DFT results

[HSE06] ordered Ga0.25Al0.75N (Pmn21), substitutional iron impurity at the gallium site (Fe_Ga): (+/0) charge transition level above the VBM = 0.17 eV, (+/0) charge transition level below the CBM = 4.80 eV, (0/−) charge transition level above the VBM = 3.17 eV, (0/−) charge transition level below the CBM = 1.80 eV
[HSE06] Cu2CdSnSe3S (Cm), substitutional fluorine impurity at the sulfur site (F_S): (+/0) charge transition level above the VBM = 0.74 eV, (+/0) charge transition level below the CBM = 0.00 eV
[r2SCAN+rVV10 with HSE06 band edges] delta-germanium disulphide, substitutional chromium impurity at the germanium site (Cr_Ge), optimal growth conditions for forming the defect: formation energy with the Fermi level at midgap = 1.42 eV
[HSE06] Ca5CoO6(10-1) slab (C2/m), top layer Ca5CoO6, then Ca5CoO6, from the bulk band edges: VBM depth below vacuum = 4.6 eV
[HSE06] ordered In0.2Al0.8Sb (Imm2), substitutional oxygen impurity at the antimony site (O_Sb), 2b position, fractional coordinates 0, 0.5, 0.22: (+/−) charge transition level above the VBM = 0.42 eV, (+/−) charge transition level below the CBM = 1.18 eV
[r2SCAN+rVV10] Sr4BiPO(110) slab (I4mm), top layer a half-occupied layer of Sr, then Sr2BiPO, from the bulk band edges: VBM depth below vacuum = 2.5 eV
[r2SCAN+U] Y3MoO7(110) slab (C2221), top layer a half-occupied layer of O, then 2 O, 2 Y, 2 Y, 2 O, 2 O and 3 O, from the bulk band edges: VBM depth below vacuum = 5.3 eV
[r2SCAN+rVV10] BaBi2O4 (C2/m), (001) surface, ending in O over BaBi, from the bulk band edges: VBM depth below vacuum = 4.9 eV
[r²SCAN] alpha-quartz germanium(IV) oxide, vacant germanium site (Vac_Ge) (remark: v_Ge can rearrange into a lower defect): (0/2−) charge transition level above the VBM = 2.54 eV
[r2SCAN+rVV10 with HSE06 band edges] ScSiSe3 (R-3), Sc vacancy: (2−/3−) charge transition level above the VBM = 1.13 eV, (2−/3−) charge transition level below the CBM = 0.90 eV
[RPA+ on r2SCAN's orbitals] HfO2, Al migration by the vacancy mechanism, monoclinic, on Hf's site, paired with a vacancy of Hf, charge -5 (remark: The guest and the vacancy have formal charges of one sign, so they may repel, and be kept together only by the definition; this method missed its lab check): activation energy for migration along [0 0 1] = 2.05 eV
[r²SCAN] monoclinic praseodymium aluminium borate(10-2) slab, top layer O (out of 3 O), then a half-occupied layer of B4O6, 2 O (out of 3 O) and PrAl3 (remark: 4f levels left out): height of occupied surface states above the valence-band maximum (VBM) = 1.41 eV, depth of empty surface states below the conduction band minimum = 0.29 eV, average surface stress (fxx + fyy)/2 (positive in tension) = 0.1 N/m
[r2SCAN+rVV10] Sr2AuAl (R3m): average volume per atom = 35 Å^3/atom
[r²SCAN] trigonal V6C5: calculated band gap = 0.0 eV [measured: V6C5 (phase not stated): band gap = 0 eV (metallic, no gap)]
[r2SCAN with HSE06 band edges] rosiaite-type calcium metaantimonate, substitutional silicon impurity at the antimony site (Si_Sb) (remark: further charges may be stable): (0/−) charge transition level above the VBM = 2.06 eV, (0/−) charge transition level below the CBM = 2.73 eV
[r²SCAN] Ba2LaCo2TaO8(001) slab (P4/mmm), top layer a half-occupied layer of La, then 2 O (remark: The ionisation energy lies outside the usual range, so it may be wrong): change in distance of the outermost La atoms from the slab midplane on relaxation = -0.38 Å
[r2SCAN with HSE06 band edges] CuAu-ordered copper aluminium disulphide, substitutional nitrogen impurity at the sulfur site (N_S) (remark: further charges may be stable): zero-phonon line energy E_ZPL for capture of an electron by the defect with charge 0 = 1.93 eV, lattice relaxation energy for electron capture by the 0 charge state = 0.18 eV, ⟨ħω⟩ (e⁻ capture, initial q = 0) = 56 meV, Huang–Rhys factor S (lower bound, electron capture, q = 0) = 3.2, configuration-coordinate crossing-point barrier for electron capture by the 0 charge state = 4.29 eV, emission maximum assuming radiative electron capture by a center of charge 0 = 1.75 eV
[r²SCAN] orthorhombic BaSi2 (Pnma), (100) surface, ending in Ba over Si, from the bulk band edges: CBM depth below vacuum = 1.9 eV [measured: BaSi2 (Pnma): electron affinity = 3.2 eV (film)]
[r2SCAN with HSE06 band edges] Sr4RhTaO8 (Cmmm), substitutional titanium impurity at the tantalum site (Ti_Ta), optimal growth conditions for forming the defect (remark: further charges may be stable): formation energy (charge -1, Fermi level at VBM) = 0.72 eV, formation energy (charge -2, Fermi level at VBM) = 4.74 eV
[r²SCAN] HgCd4O5 (I4/m), (100) surface, ending in HgO over CdO: E_vac − EF = 5.1 eV
[r2SCAN+rVV10] C16H36Ag2N4O5(10-1) slab (C2), top layer H (out of 3 H), then H (out of CH3O), C, CH2O (out of CH3O), 2 H, 2 H (out of 3 H) and O: change in distance of the outermost H atoms from the slab midplane on relaxation = -0.21 Å
[r2SCAN+rVV10 with HSE06 band edges] Be2Te7Cl6 (Pnnm), vacant chlorine site (Vac_Cl), 8h site at (0.14, 0.15, 0.15), in equilibrium with the host's decomposition products: formation energy with the Fermi level at midgap = 1.25 eV
[r2SCAN with HSE06 band edges] AlVO4 (C2/m), N on O's site, site 4i at 0.14 0 0.01, in the growth that favours it most (remark: further charges may be stable): formation energy with the Fermi level at midgap = 4.00 eV
[r²SCAN] half-Heusler MnPtSn (F-43m), (100) surface, ending in half a plane of Pt over MnSn: change in distance of the outermost Pt atoms from the slab midplane on relaxation = -0.29 Å
[r2SCAN+rVV10 with HSE06 band edges] ordered MgTe0.5Se0.5 (Cm), substitutional bromine impurity at the selenium site (Br_Se), 2a site at x = 0.93, y = 0, z = 0.29, growth conditions giving the lowest defect formation energy: formation energy (charge +1, Fermi level at VBM) = -1.50 eV, formation energy (charge 0, Fermi level at VBM) = 1.46 eV, formation energy (charge -1, Fermi level at VBM) = 4.49 eV
[r2SCAN with HSE06 band edges] Hf2N2S (Immm), vacant sulfur site (Vac_S), optimal growth conditions for forming the defect: formation energy (charge +2, Fermi level at VBM) = -0.50 eV, formation energy (charge +1, Fermi level at VBM) = 0.78 eV, formation energy (charge 0, Fermi level at VBM) = 2.69 eV, formation energy (charge -1, Fermi level at VBM) = 5.47 eV
[HSE06] NaNdO2(101) slab (I41/amd), top layer Na, then O, from the bulk band edges (remark: 4f levels left out): VBM depth below vacuum = 5.5 eV
[r²SCAN] Sr0.5Ba0.5Cu2Ga (R-3m), random alloy: E_mix = 3.3 meV/atom, mixing enthalpy interaction parameter = 0.052 eV per shared site, crystallographic density Dx = 5.93 g cm⁻³, excess volume over the linear Vegard interpolation between end members = 0.2 %
[r2SCAN+U] AlMoO3 (P21/m), neutral vacant molybdenum site (Vac_Mo), Mo-rich conditions: change in total magnetic moment = 4 Bohr magnetons
[r²SCAN] ScIn(PO4)2(310) slab (I-4m2), top layer O (out of InPO2), then O, O, ScP and O, from the bulk band edges: VBM depth below vacuum = 8.5 eV
[r²SCAN] Sr2Al6O11 (Pnnm), (010) surface, ending in O over Al2O2, from the bulk band edges: VBM depth below vacuum = 6.6 eV
[r²SCAN] Ca2TiO4 (Pnma), Ca and Ti on each other's sites, charge: 0: formation energy of a close antisite pair = 2.53 eV